DFT results

tetragonal ZrGeO4 (I-4m2)
functional: r²SCAN
ΔEf: -2.63 eV atom⁻¹

BaSi2 (P4332), +1.5% uniaxial strain along [001]
functional: GW (G₀W₀@r2SCAN)
remark: doubtful
theoretical direct gap Eg,dir: 0.330 eV
observed: BaSi2 (Pnma): smallest direct gap 1.39 eV (film, 500 nm, 295 K, direct absorption edge from photocurrent spectrum)

tetragonal CuNa4RbO2Se (P4/mmm), in the KNa4CuO2Se lattice
functional: HSE
theoretical direct gap Eg,dir: 2.770 eV

ZnIn2SnN4 (I-4)
functional: HSE
remark: doubtful: it includes the strain energy of another functional's geometry
ΔEf: 0.07 eV atom⁻¹

monoclinic AlRh2Si2 (C2/m)
functional: r2SCAN+rVV10
electronic DOS in a window of about ±0.4 eV centered on the Fermi energy: 0.230 states/eV per atom

Pb2Sn2Se2STe (Cm), +3% biaxial strain in the (001) plane
functional: PET-OMat-S (machine-learned potential)
lowest ω_opt(Γ) (< 0 if imaginary): -32.18 1/cm

Ti3Mo2Cu (P4/mmm)
functional: optB88-vdW
theoretical band-gap energy: 0.00 eV

LuTlSe2 (R-3m)
functional: GGA-PBEsol
lattice parameter a: 4.029 angstrom
cell length c: 22.90 angstrom
calculated density: 8.314 g/cm³
mean distance to the closest neighbouring atom: 2.911 angstrom
observed: a = 4.11, c = 23.22 Å (α-NaFeO2 type)

LiSnAs (R-3m), -3% biaxial strain in the (10-10) plane
functional: r²SCAN
lowest ω_opt(Γ) (< 0 if imaginary): 62.75 1/cm

Y2Se2S (P-1)
functional: r2SCAN+D3(BJ)
remark: doubtful
conduction-band effective mass: 0.43 m_0

tetragonal IrW (P4/mmm)
functional: r²SCAN
bulk resistivity at room temperature: 7.7 μΩ cm

CaAl3 (Fm-3m)
functional: GGA-PBEsol
remark: doubtful
electronic DOS in a window of about ±0.2 eV centered on the Fermi energy: 0.595 states/eV per atom
mean carrier speed at the Fermi energy: 7.864 10⁵ m/s

ZnSeSC2O6F6 (R3)
functional: r2SCAN+D4
remark: doubtful: it includes the strain energy of another functional's geometry
ΔEf: -1.40 eV atom⁻¹

hexagonal TaZr5 (P-62m)
functional: GGA-PBEsol
remark: doubtful: the cell is unstable against strain in DFT
second-order elastic constant C11: -27.61 GPa
second-order elastic constant C12: 259.2 GPa
second-order elastic constant C13: 87.19 GPa
second-order elastic constant C33: 189.6 GPa
second-order elastic constant C44: 12.00 GPa

rhombohedral Al2Ga3As2Sb3 (R3m)
functional: SCAN+rVV10
directionally averaged hole effective mass (harmonic mean): 0.104 m_0

orthorhombic CdZnLa3 (Cmcm)
functional: SOGGA
electronic DOS in a window of about ±0.4 eV centered on the Fermi energy: 0.994 states/eV per atom
mixing enthalpy with respect to I4/mmm La3Zn2 and I4/mmm La3Cd2: 17.18 meV per atom

rhombohedral NiCoIn2Sb2 (R3m), -0.5% equibiaxial strain in (10-10)
functional: N12
electronic DOS in a window of about ±0.2 eV centered on the Fermi energy: 0.363 states/eV per atom
total energy per atom referenced to zero strain: 0.517 meV per atom
⟨σ∥⟩ (tension positive): -0.800 GPa

hexagonal GaCuMg (P-62m), in the MgCuAl lattice
functional: r²SCAN
electronic DOS in a window of about ±0.2 eV centered on the Fermi energy: 0.302 states/eV per atom

tetragonal Li2K2SeTe (P4mm)
functional: r²SCAN
mean atomic volume: 27.2 Å3/atom

orthorhombic Al2GaBSb4 (Amm2)
functional: B1WC
theoretical direct gap Eg,dir: 0.499 eV

monoclinic Zn3BeSe2STe (Cm)
functional: HSE
⟨d⟩ from the Be site to its 4 NNs: 2.291 angstrom

hexagonal Zn2PtSi (P6_3/mmc)
functional: r2SCAN+SOC
mean atomic volume: 15.0 Å3/atom

tetragonal CdZnFe2Ti8 (I4/mmm)
functional: AM05
ΔEf: -0.20 eV atom⁻¹

rhombohedral ZnK4Sb2 (R-3m)
functional: GGA-PBEsol
remark: doubtful
static k value: 8.7

MgZnS2 (I-42d)
functional: r²SCAN
highest zone-center phonon frequency of the computed cell: 356.2 1/cm

monoclinic Hg3CdSSeTe2 (Cm)
functional: Stillinger-Weber (force field)
bulk modulus: 49 GPa

trigonal Si3C (P-3m1)
functional: TM
mean atomic volume: 14.2 Å3/atom

NiAs-type SnIr (P6_3/mmc)
functional: SOGGA
lowest ω_opt(Γ) (< 0 if imaginary): 108.9 1/cm

rhombohedral AlB3N3Sb (R3m)
functional: MS-PBEl
ΔEf: -0.15 eV atom⁻¹

BeZn4Se4Te (Cm)
functional: PET-OMAD-S (machine-learned potential)
ΔEf: -0.62 eV atom⁻¹

Sc2AuO2 (I4/mmm)
functional: r²SCAN
bulk resistivity at room temperature: 26.5 μΩ cm

tetragonal AuKS2 (P4/mbm)
functional: PET-OMat-S (machine-learned potential)
lowest ω_opt(Γ) (< 0 if imaginary): 14.63 1/cm
κl,avg (300 K): 3.258 W/m·K
lattice thermal conductivity perpendicular to the c axis at 300 K: 0.556 W/m·K
κph ∥ c at 300 K: 8.663 W/m·K
average κL at 300 K (isotopically pure): 3.299 W/m·K